DFT results

Calculations on the (010) surface of Zr6C5O (C2/m) (14.8 Å film) with DFT (PBEsol) yield a workfunction of 3.57 eV. With HSE06 hybrid DFT, we obtain for CeScSb (I4/mmm) a computed E_g of 0.00 eV. With DFT (PBEsol), we obtain for the neutral Al vacancy in Pt₃AgCu₂Al₂ (Pmmm) (32-atom cell, from the pure elements) a defect formation energy of 2.33 eV. Calculations on CsLaS₂ (R3̄m) with DFT-LDA yield a computed largest eigenvalue gap in the neighborhood of the Fermi level of 2.247 eV and a computed gap between the highest occupied and lowest unoccupied levels of 2.247 eV. With DFT-LDA, we obtain for the (100) NaZnAsO₄ surface (I4̄) (5.1 Å film) (remark: doubtful: it includes the strain energy of another functional's geometry) a surface formation energy of 0.48 J/m². Calculations on the (100) AgCl surface (P4₂/mnm) (3.5 Å film) with HSE12 yield a computed smallest valence-to-conduction band gap at the same k-point of 3.705 eV. In experiments on bulk AgCl (Fm-3m), the smallest direct gap is 5.15 eV (single crystal, direct transition at zone centre). With vdW-DF, we obtain for the (110) cubic HgF₂ surface (21.5 Å film) an ionization potential of 7.43 eV. Calculations on the (100) surface of B19 MoRh (Pmma) (11.0 Å film) with DFT (PBEsol) yield a mean density of states in a window of roughly ±0.2 eV centred on E_F of 0.896 states/eV per atom. Calculations on Fe₅O₈ (C2/m) with r2SCAN meta-GGA yield a mean density of states in a window of roughly ±0.4 eV centred on E_F of 0.261 states/eV per atom, a degree of spin polarisation around E_F of -77.45 % and a largest on-site spin moment of 4.045 μ_B. Calculations on a (100) film of ScZr₂Co (about 9 Å thick (on the ordered crystal's own axes), with Ni for the outermost Co) with DFT (PBEsol) yield an average nearest-neighbor distance of 2.484 Å, a thickness d from the bottommost to the topmost atom of 8.068 Å and a distance from a substituent to the closest unsubstituted atom of the slab of 2.552 Å. Calculations on the neutral Ge self-interstitial in CoNbGe₂ (P4/nmm) (32-atom cell) with r2SCAN meta-GGA yield a largest displacement of a host atom of 0.986 Å. Calculations on Ga substituting for Ti (site 1 of 3) in Li₄Ti₅O₁₂ (C2/c) (1 in 10) with HSE06 hybrid DFT (remark: doubtful) yield a computed largest eigenvalue gap in the neighborhood of the Fermi level of 2.393 eV. Experiment gives Li4Ti5O12 (alloy, Fd-3m) a band gap of 3.14 eV (film, 295 K, spectroscopic ellipsometry). With optB88-vdW, we obtain for the (110) Zr₂NbPd surface (P4/mmm) (9.5 Å film) a workfunction of 4.26 eV. With DFT (PBEsol), we obtain for the (010) surface of MoCr (Cmmm) (6.4 Å film) (remark: doubtful) a mean density of states in a window of roughly ±0.2 eV centred on E_F of 1.128 states/eV per atom, a degree of spin polarisation around E_F of -4.81 % and a largest on-site spin moment of 1.096 μ_B. Calculations on a neutral Cs vacancy in CsCu4Se3 (P4/mmm) (32-atom cell, from the pure elements) with r2SCAN meta-GGA yield a defect formation energy of 2.50 eV. With DFT (PBEsol), we obtain for the (10-10) surface of Ti6MnP2 (P-62m) (5.9 Å film) a surface formation energy of 2.12 J/m².